First-principles data

Compound, Symmetry, Case, Functional, Remark, Result, experiment
lanthanum tantalum chloride (LaTaCl₈), "P2, no. 3", -, PW91, doubtful: it includes the strain energy of another functional's geometry, formation energy -1.75 eV/atom, -
NiZrP2, P4/nmm, -, TPSS, -, density of states within about 0.2 eV of the Fermi level 0.396 states/eV per atom, -
bismuth indium gallium oxide (BiIn₂GaO₆), "R3, no. 146", -, PBE, -, hole mass (harmonic mean over directions) 2.720 m_e, -
tungsten telluride, -, "nanosheet, +1.6% in-plane uniaxial strain perpendicular to the shortest lattice vector", HSE06@PBE, -, calculated smallest direct gap 1.567 eV, -
In₆AsPO₈, "P23, no. 195", -, LDA, -, calculated smallest direct gap 0.405 eV, -
lutetium scandium tantalum oxide (LuScTa₂O₈), "Cm, no. 8", -3% [100] uniaxial strain, PW91, -, mean electron effective mass 0.92 m_e, -
Cu-Al compound Cu₃Al₅, "Pmm2, no. 25", -, PBE, -, density of states within about 0.2 eV of the Fermi level 0.334 states/eV per atom, -
rock-salt YAs, Fm-3m, -0.75% uniaxial strain along [001], PBE, -, "density of states within about 0.2 eV of the Fermi level 0.111 states/eV per atom; energy relative to the unstrained cell 0.790 meV/atom; uniaxial stress, positive in tension -1.349 GPa", -
EuGeN₂, "P3m1, no. 156", -, HSE06, -, net magnetic moment 1.65 μB/atom, -
mercuric telluride, "F-43m, no. 216", -, r2SCAN, doubtful: it includes the strain energy of another functional's geometry, formation energy -0.19 eV/atom, "formation enthalpy -7.6 kcal/mol, or -0.165 eV/atom (298 K)"
MnGeO₄, "Cmmm, no. 65", [001]–[010] shear strain: +4.5%, PBE, -, mean distance to the nearest neighbour 1.882 Å; shortest distance from O to its first shell of neighbours 1.872 Å; longest distance from O to its first shell of neighbours 1.955 Å, -
MgCdZn3Se5, R3m, -, MACE-MPA-0+D3(BJ) (machine-learned potential), -, lowest optical phonon at the zone centre (negative if imaginary) 25.70 cm⁻¹, -
barium vanadium silver oxide (Ba₅V₄AgO₁₅), "R-3m, no. 166", -, r2SCAN, -, net magnetic moment 0.04 μB/atom, -
corundum-type In2O3, R-3c, +3% biaxial strain in the (0001) plane, CHGNet 0.3.0 (machine-learned potential), -, volume 13.5 Å³/atom, unstrained In2O3 (R-3c): volume 12.61 Å³/atom (diffraction)
nickel zinc telluride (NiZnTe₂), "R3m, no. 160", -, PBEsol, -, volume 24.8 Å³/atom, -
Y-Zn compound Y₂Zn₁₇, "R-3m, no. 166", -, PET-OMat-S (machine-learned potential), -, formation energy -0.24 eV/atom, "formation enthalpy -533 kJ/mol (298 K, Zn vapour pressure)"
bismuth trichloride, -, nanosheet, LDA, -, mean electron effective mass 0.61 m_e, -
zinc-blende cadmium sulphide, "F-43m, no. 216", -, PBE0, -, calculated smallest direct gap 2.487 eV, band gap 2.4 eV (sphalerite)
ordered Zr₀.₅Ti₀.₅Cu, "P4mm, no. 99", -, EAM (force field), without LO-TO splitting, highest zone-center phonon frequency 280 cm-1, -
Hg2SnS2Te, Imm2, -, AM05, -, volume 23.9 Å³/atom, -
magnesium lanthanum lutetium oxide (MgLaLuO₄), "I4mm, no. 107", -, PBEsol+D3, -, calculated smallest direct gap 2.921 eV, -
Au-Bi-Sn compound AuBiSn₂, "P-3m1, no. 164", -, PET-MAD-S 1.6 (machine-learned potential), -, shear modulus (Hill average) 18.21 GPa; Young's modulus (Hill average) 50.00 GPa; elastic constant C11 85.19 GPa; elastic constant C12 51.00 GPa; elastic constant C13 54.45 GPa; elastic constant C33 102.7 GPa, -
lithium beryllium arsenide (LiBeAs), "P4/nmm, no. 129", +1% [100] uniaxial strain, PBE, -, hole mass (harmonic mean over directions) 0.288 m_e, -
In-Cu-Sn compound In₂CuSn, "Fm-3m, no. 225", -, PBE, -, volume 24.0 Å³/atom, -